Simulation summary

crystal & symmetry & case & method & remark & result & experiment \\
\hline
monoclinic BeCdSeTe & Cc & - & HSE & doubtful: it includes the strain energy of another functional's geometry & energy of mixing from Be2SeTe and Cd2SeTe in the I-42d structure 27.89 meV/atom & - \\
monoclinic Cd$_{3}$Hg$_{3}$Se$_{2}$Te$_{4}$ & Cm & - & GGA-PBEsol & without LO-TO splitting & highest zone-center phonon 175 cm-1 & - \\
orthorhombic scandium gallium aluminum nitride (ScGaAl$_{2}$N$_{4}$) & Pmm2 & +3% biaxial strain in the (001) plane & LAK & - & calculated smallest direct gap 3.537 eV & - \\
orthorhombic Ti-Rh compound TiRh$_{2}$ & Cmmm & +1% biaxial strain in the (001) plane & r²SCAN & - & longest distance from Rh to its first shell of neighbours 2.846 Å; strain normal to the (001) plane -1.045 % & - \\
PtPd2Cu & Cmmm & - & GGA-PBEsol & - & lowest optical phonon at the zone centre (negative if imaginary) 87.02 cm⁻¹; electron-phonon coupling constant λ 0.240; electrons' mean free path at 300 K 11.20 nm & - \\
hexagonal Hf-Au-Al compound HfAuAl & P6$_{3}$/mmc & - & SCAN & - & density of states within about 0.2 eV of the Fermi level 0.599 states/eV per atom & - \\
open-framework silicon (Si24) & - & -0.5% biaxial strain in the (010) plane & HSE & - & calculated smallest direct gap 1.093 eV; energy relative to the unstrained cell 0.631 meV/atom; mean in-plane stress, positive in tension -0.938 GPa & unstrained Si (Cmcm): smallest direct gap 1.39 eV (powder, optical absorption edge) \\
trigonal SrCaS$_{2}$O$_{8}$ & P-3m1 & - & MACE-MPA-0 (machine-learned potential) & - & elastic constant C44 29.93 GPa; Poisson's ratio (Hill average) 0.306; longitudinal speed of sound in a polycrystal 5.234 km/s; transverse speed of sound in a polycrystal 2.768 km/s; elastic Debye temperature 369.2 K & - \\
triclinic BeZnPb$_{2}$P$_{2}$As$_{2}$ & P1 & - & LDA & - & density of states within about 0.4 eV of the Fermi level 0.091 states/eV per atom & - \\
orthorhombic Ca$_{2}$Mg$_{2}$Se$_{3}$S & Amm2 & - & LDA & - & mean electronic relative permittivity 5.628; long-wavelength refractive index (mean over directions) 2.372 & - \\
orthorhombic Cd$_{2}$PbS$_{2}$Te & Imm2 & - & HSE & - & formation energy -0.6 eV/atom & - \\
Mg2Cd3SSe4 & R3m & -1.5% biaxial strain in the (0001) plane & HSE & - & calculated band gap 2.0 eV & - \\
orthorhombic titanium trisulfide & Cmcm & +0.75% biaxial strain in the (010) plane & rVV10 & - & lowest optical phonon at the zone centre (negative if imaginary) 64.37 cm⁻¹ & - \\
monoclinic BaSrCdB$_{2}$O$_{6}$ & Cm & - & r²SCAN & - & electron effective mass 0.46 m_e & - \\
TiRuCu4 & F-43m & on the lattice of TiAgCu4 & HSE12 & - & calculated band gap 0.0 eV & - \\
monoclinic In$_{2}$AlGaP$_{3}$As & Cm & +1% biaxial strain in the (010) plane, other dimensions held & DD-r2SCANH & - & calculated smallest direct gap 1.768 eV & - \\
rhombohedral yttrium scandium aluminum nitride (Y$_{2}$Sc$_{2}$AlN$_{5}$) & R3m & -1% uniaxial strain along [1-100] & HSE & - & lowest optical phonon at the zone centre (negative if imaginary) 104.6 cm⁻¹ & - \\
hexagonal Y-Ir compound YIr & P6$_{3}$/mmc & - & GGA-PBEsol & - & volume 22 Å³/atom & YIr (Pm-3m): volume 19.65 Å³/atom (diffraction) \\
triclinic Mg$_{2}$Zn$_{3}$CdS$_{2}$Se$_{4}$ & P1 & - & r2SCAN+SOC & doubtful: it includes the strain energy of another functional's geometry & energy of mixing from MgCd2SSe2 and MgZn2SSe2 in the Cmc21 structure 3.975 meV/atom & - \\
hexagonal Sc-Zr compound ScZr$_{3}$ & P-6m2 & - & HSE & - & calculated band gap 0.0 eV & - \\
trigonal zirconium niobium telluride (ZrNb$_{2}$Te$_{6}$) & P-31m & - & r2SCAN+rVV10 & - & elastic constant C33 40.26 GPa; elastic constant C44 17.23 GPa; Poisson's ratio (Hill average) 0.211 & - \\
monoclinic strontium thallium gallium phosphide (Sr$_{2}$TlGa$_{3}$P$_{4}$) & Cm & - & PET-MAD-S 1.6 (machine-learned potential) & - & volume 24 Å³/atom & - \\
tetragonal V-Cu-Zn compound V$_{4}$CuZn & P4/mmm & - & rSCAN & doubtful: it includes the strain energy of another functional's geometry & formation energy 0.0 eV/atom & - \\
triclinic H$_{2}$InCl$_{5}$ & P1 & - & LDA & - & volume 20 Å³/atom & - \\